First-principles data

| compound | symmetry | case | theory | remark | result | experiment |
|---|---|---|---|---|---|---|
| Bi₂NiV₆ | No. 189 | in the unit cell of Ti₆NiBi₂ | PBEsol+SOC | - | electronic DOS in a window of about ±0.2 eV centered on the Fermi energy 1.389 states/eV per atom; maximum site-projected spin moment 0.080 μB; magnitude of the largest atomic orbital magnetic moment 0.004 μB | - |
| MgO₃V | No. 63 | biaxially strained by +1.6% in the (100) plane | DFT-LDA | - | net spin moment 0.20 μB per atom | - |
| Ge₇S₂SeTe₄ | No. 160 | biaxially strained by +0.8% in the (0001) plane | r2SCAN meta-GGA | - | mean atomic volume 25.4 Å^3/atom | - |
| Hg₆S₂SeTe₃ | No. 156 | - | r2SCAN meta-GGA | doubtful | c lattice constant 21.95 Å | - |
| FSSm | No. 129 | - | HSE06 hybrid DFT | doubtful | calculated band gap 1.05 eV | band gap 2.53 eV (optical absorption edge) |
| CoCu₄Ni₃ | No. 35 | - | MACE-MPA-0 (machine-learned potential) | - | G_Hill 68.50 GPa; E_VRH 180.2 GPa; polycrystalline Poisson's ratio ν (Hill average) 0.316; longitudinal sound speed in the polycrystalline material 5.349 km/s; vt (polycrystal) 2.777 km/s; Debye temperature (elastic) 410.8 K | - |
| As₄Fe₄LiU | No. 65 | - | optB88-vdW | - | electronic DOS in a window of about ±0.2 eV centered on the Fermi energy 1.003 states/eV per atom; maximum site-projected spin moment 0.075 μB | - |
| BaPPt₂ | No. 141 | biaxially strained by +1.5% in the (110) plane | r2SCAN meta-GGA | - | electronic DOS in a window of about ±0.2 eV centered on the Fermi energy 0.300 states/eV per atom; strain energy per atom 4.002 meV atom⁻¹; average in-plane normal stress (+ tensile, − compressive) 1.643 GPa | - |
| Bi2GeO5 | Cmc21 | +2% biaxial strain in the (100) plane | PET-OMAD-S (machine-learned potential) | - | mean atomic volume 14.8 Å^3/atom | unstrained Bi2GeO5 (Cmc21): volume 14.46 Å³/atom (diffraction) |
| Co₈Mn₄SiSn₃ | No. 166 | in the unit cell of Mn₄Co₈Ge₃Si | DFT (PBEsol) | - | net spin moment 1.25 μB per atom | - |
| C₇Si₄Ti₃ | No. 160 | under biaxial strain of +2.4% in the (0001) plane, other dimensions fixed | HSE06 hybrid DFT | - | calculated lowest direct bandgap 2.030 eV | - |
| HgSeTe₄Zn₄ | No. 8 | - | DFT (PBEsol) | - | average electron effective mass 0.05 m_e | - |
| Hf₂Sn | No. 139 | - | HSE06 hybrid DFT | doubtful: the average over energy may be far from the value at the Fermi level itself, and can even change the other way | electronic DOS in a window of about ±0.2 eV centered on the Fermi energy 0.294 states/eV per atom | - |
| CH₆BF₄N₃ | No. 160 | at 2 gigapascals | mTASK | doubtful | directionally averaged hole effective mass (harmonic mean) 4.410 m_e | - |
| RhSn₂ | No. 70 | - | N12 | - | calculated band gap 0.00 eV | RhSn2 (C16, I4/mcm): band gap 0 eV (a metal, no gap) |
| Cd₂MgO₆W | No. 14 | - | r2SCAN meta-GGA | - | calculated band gap 2.98 eV | - |